First-principles data

Q: What does PET-OMat, harmonic, on a structure that the potential relaxed and DFT didn't give for zinc-blende GaAs (space group F-43m) (remark: without LO-TO splitting)?
A: The highest Γ-point phonon frequency is 252 cm^-1.
In the lab, GaAs (F-43m) shows a highest zone-centre phonon of 269.1 cm⁻¹ (polycrystal, 295 K, micro-Raman).

Q: What does r2SCAN+D3 give for GdFeO3-type TiYO<sub>3</sub> (remark: without LO-TO splitting)?
A: The highest Γ-point phonon frequency is 617 cm^-1.
Experiment gives it a highest zone-centre phonon of 650 cm⁻¹ (single crystal, 80 K, polarized Raman scattering).

Task: estimate the PET-OMat, harmonic, on a structure that the potential relaxed and DFT didn't result for PtSe2 (space group P-3m1) (remark: without LO-TO splitting).
Answer: highest Γ-point phonon frequency 217 cm^-1

Task: estimate the vdW-DF-cx result for antimonselite (diantimony triselenide) (remark: without LO-TO splitting).
Answer: highest Γ-point phonon frequency 213 cm^-1
In the lab, Sb2Se3 (Pnma) shows a highest zone-centre phonon of 213.3 cm⁻¹ (orthorhombic Pbnm, single crystal, Raman spectroscopy).

Task: estimate the PBE+D3 result for honeycomb lithium iridate (remark: without LO-TO splitting).
Answer: highest Γ-point phonon frequency 618 cm^-1
Experiment gives it a highest zone-centre phonon of 640 cm⁻¹ (powder, micro-Raman).

Task: estimate the PBE0 result for rock-salt magnesium monosulfide (space group Fm-3m) (remark: without LO-TO splitting).
Answer: highest Γ-point phonon frequency 233 cm^-1
When it is measured, the highest zone-centre phonon is 240 cm⁻¹ (infrared spectroscopy).

Q: What does AM05 give for Ta3N5 (space group Cmcm) (remark: without LO-TO splitting)?
A: The highest Γ-point phonon frequency is 884 cm^-1.
Experiment gives Ta3N5 (orthorhombic Ta3N5, Cmcm) a highest zone-centre phonon of 910 cm⁻¹ (film, 300 K, Raman spectroscopy).

Task: estimate the BLYP result for CoTiO<sub>3</sub> (cobalt titanium trioxide) (space group R-3) (remark: without LO-TO splitting).
Answer: highest Γ-point phonon frequency 628 cm^-1
As measured, it has a highest zone-centre phonon of 693 cm⁻¹ (ilmenite, single crystal, 300 K, polarized Raman scattering).

Q: What does DFT-LDA give for V<sub>4</sub>KO<sub>10</sub> (space group Cmcm) (remark: without LO-TO splitting)?
A: The highest Γ-point phonon frequency is 1071 cm^-1.

Task: estimate the r2SCAN+D3 result for rock-salt RbCl (space group Fm-3m) (remark: without LO-TO splitting).
Answer: highest Γ-point phonon frequency 124 cm^-1
In experiments on RbCl (Fm-3m), the highest zone-centre phonon is 118 cm⁻¹ (film, far-infrared transmission).

Task: estimate the r2SCAN+rVV10 result for T′-neodymium copper oxide (space group I4/mmm) (remark: without LO-TO splitting).
Answer: highest Γ-point phonon frequency 520 cm^-1
As measured, it has a highest zone-centre phonon of 510 cm⁻¹ (single crystal, 300 K, infrared reflectance).

Task: estimate the HSE06 hybrid DFT result for 312 MAX phase Ti<sub>3</sub>GeC<sub>2</sub> (remark: without LO-TO splitting).
Answer: highest Γ-point phonon frequency 700 cm^-1
Experiment gives it a highest zone-centre phonon of 664 cm⁻¹ (highest Raman-active mode, A1g, Raman spectroscopy).

Task: estimate the HSEsol result for pyrochlore neodymium zirconium oxide (remark: without LO-TO splitting).
Answer: highest Γ-point phonon frequency 774 cm^-1

Task: estimate the rev-vdW-DF2 result for Bi<sub>2</sub>MnTe<sub>4</sub> (manganese bismuth telluride) (space group R-3m) (remark: without LO-TO splitting).
Answer: highest Γ-point phonon frequency 146 cm^-1

Task: estimate the vdW-DF3-opt2 result for α-sodium iridate (remark: without LO-TO splitting).
Answer: highest Γ-point phonon frequency 530 cm^-1

Q: What does PET-MAD, harmonic, on a structure that the potential relaxed and DFT didn't give for SnZrS<sub>3</sub> (space group Pnma) (remark: without LO-TO splitting)?
A: The highest Γ-point phonon frequency is 335 cm^-1.
Measurements on it find a highest zone-centre phonon of 331.5 cm⁻¹ (single crystal, 5 K, Raman).